Calculated properties

When La16MnCu15Sb32 in I-42m, no. 121 is calculated with DFT-PBEsol, the max. atomic moment is 3.41 Bohr magnetons, the net magnetization is 0.00 T, the Fermi-level spin polarization magnitude is 0.00 % and the magnetic energy difference ΔE = E_other − EFM (lowest-energy other order) is -8 meV per magnetic atom.
When Ba3SnN in P63/mmc, no. 194 is calculated with DFT (r2SCAN), the max. atomic moment is 0.42 Bohr magnetons, the net magnetization is 0.06 T, the Fermi-level spin polarization magnitude is 56 % and the magnetic energy difference ΔE = E_other − EFM (lowest-energy other order) is 7 meV per magnetic atom.
When FeB (Pnma) is measured, the volume is 8.23 Å³/atom (300 K, diffraction). We ran DFT (r2SCAN) on FeB in Cmcm, no. 63 and found that its cell volume per atom is 8.1 Å3/atom.
When TiSnO4 in P-421m is calculated with DFT (r2SCAN), the theoretical band gap is 2.46 eV.